Computed values

r²SCAN gives strontium aluminum oxide (Sr3Al2O6) (I4/mmm, no. 139) a magnetic moment per atom of 0.00 μB/atom.
r²SCAN gives a (221)-oriented surface of lanthanum gallium selenide (La3GaSe6) (Cmc2_1, no. 36) a surface formation energy of 0.48 J/m².
r²SCAN gives a (10-11)-oriented surface of strontium aluminum germanide (SrAl2Ge2) (P-3m1, no. 164) a surface formation energy of 0.58 J/m².
r²SCAN predicts that the (01-11) surface of Nb7S8 (P3m1) has a surface formation energy of 1.00 J/m².
HSEsol gives ordered Sr0.125Ca0.875Sc2Se4 (C2/m, no. 12) a calculated band gap of 1.43 eV.
r²SCAN predicts that Hf4SiC2 (Cmcm, no. 63) has an elongation of the Wulff polyhedron of 1.1, a particle flatness (Wulff model) of 1.03, an area fraction of the dominant facet family in the Wulff shape of 53 %, an average surface energy of the equilibrium crystal shape of 2.081 J/m², a formation energy at a particle size of 5 nm of -0.625 eV atom⁻¹ and a sphericity Ψ of the equilibrium particle shape of 0.89.
r2SCAN+DMFT at 600 K, paramagnetic predicts that spinel LiTi2O4 (Fd-3m) (double counting: following, kelvin: 600) has a paramagnetic DMFT band gap of 0.0 eV and a DFT+DMFT mass enhancement factor of 1.45.
DD-RSH-CAM with spin-orbit coupling gives chalcopyrite MgGeAs2 a calculated band gap of 1.61 eV.
rev-vdW-DF2 gives magnesium indium sulfide (Mg2In2S5) (P-3m1, no. 164) a magnetic moment per atom of 0.00 μB/atom.
the study of a defect (r2SCAN+rVV10, against HSE06's band edges) predicts that a Bi_S center in Ba3SiS5 (Pnma, no. 62) has a defect formation energy (DFE) with EF at the center of the band gap, under defect-favoring growth conditions of 1.76 eV.
r²SCAN gives Zr2ZnAl3 intermetallic (R-3m, no. 166) a ρ of 5.27 g cm⁻³, a formation energy with respect to competing phases of -20 meV per atom, a cohesive energy of 4.52 eV atom⁻¹ and a total density of states (TDOS) at EF of 0.42 per eV per atom.
r2SCAN+U gives CaLaCrTiO6 (Pc, no. 7) an OH* binding free energy ΔG_OH of 0.01 eV, an O₂ evolution overvoltage of 0.57 V, a ΔG(OH* → O*) of 1.80 eV and a distance of the descriptor ΔG(*O) − ΔG(*OH) from 1.6 eV of 0.20 eV.
r2SCAN+rVV10 gives Co2Te3O8 (C2/c) a bulk modulus of 60 GPa. As measured, it has a bulk modulus of 40 GPa (powder, synchrotron X-ray diffraction in neon).
r²SCAN predicts that a (110)-oriented surface of iron chromium germanide (Fe2CrGe) (Fm-3m, no. 225) has a work function of 4.54 eV.
rev-vdW-DF2 predicts that BSe (R-3m, no. 166) has a ΔEf of -0.16 eV atom⁻¹.
B3LYP gives Al26BP27 (F-43m, no. 216) a calculated band gap of 2.93 eV.
r²SCAN gives copper vanadium oxide (CuVO3) (C2/c, no. 15) a self-trapping energy EST for electrons of 0.08 eV and a separation between the self-trapped electron level and the bottom of the conduction band of 0.31 eV.
PBEsol gives a (101)-oriented surface of magnesium indium germanide (Mg3In2Ge3) (Pnma, no. 62) a surface formation energy of 0.63 J/m².
r²SCAN predicts that a S_i center in Fe2Pd intermetallic (Fd-3m, no. 227) has a binding energy for single-S insertion of -1.52 eV, a relaxation volume Ω_rel of an interstitial sulfur atom of 19.7 Å³ and a change in total cell magnetisation on addition of one sulfur atom of -0.22 μB.
HSE06 gives manganese titanium oxide (Mn2Ti3O8) (P4_332, no. 212) a calculated minimum vertical gap between the valence and conduction bands of 3.67 eV.
r²SCAN gives yttrium cobalt boride (Y2Co5B4) (Fmmm, no. 69) a ΔEf of -0.45 eV atom⁻¹.
HSE06 gives cubic PbTiO3 a calculated minimum vertical gap between the valence and conduction bands of 2.74 eV and a calculated band gap including spin-orbit coupling of 2.69 eV.
r²SCAN predicts that cubic BaZrO3 has a calculated band gap of 3.73 eV. When it is measured, the band gap is 5.02 eV (powder, diffuse reflectance).
r2SCAN+rVV10 gives yttrium tin telluride (Y2SnTe) (P4/mmm, no. 123) a ρ of 5.98 g cm⁻³, a formation energy with respect to competing phases of 19 meV per atom, a cohesive energy of 4.94 eV atom⁻¹ and a total density of states (TDOS) at EF of 0.24 per eV per atom.
r2SCAN+rVV10 predicts that the (201) surface of Sc2Au2Sn (P4/mbm) has a surface formation energy of 1.34 J/m².
r2SCAN+rVV10 gives the (40-1) surface of Ti5Bi (P21/m) a surface formation energy of 1.51 J/m².
r2SCAN+rVV10 predicts that potassium lead chromium oxide (K2PbCr2O8) (R-3m, no. 166) has a magnetic moment per atom of 0.00 μB/atom.
r²SCAN gives a (310)-oriented surface of MnAuSn intermetallic (F-43m, no. 216) a work function of 4.42 eV.
r2SCAN+U gives calcium manganese titanium oxide (CaMnTi2O6) (R3, no. 146) a ΔEf of -3.12 eV atom⁻¹.
DD-r2SCANH with spin-orbit coupling predicts that gallium aluminum oxide (Ga2Al4O9) (P-3c1, no. 165) has a calculated band gap of 8.38 eV.
r2SCAN+rVV10 predicts that K2AuAsS4 (P2_1/m, no. 11) has a ρ of 3.79 g cm⁻³, a formation energy with respect to competing phases of -7 meV per atom and a cohesive energy of 3.38 eV atom⁻¹.
r2SCAN+rVV10 gives Na4Ba3As4 (Immm) a shear modulus G of 25 GPa and a Young modulus of 60 GPa.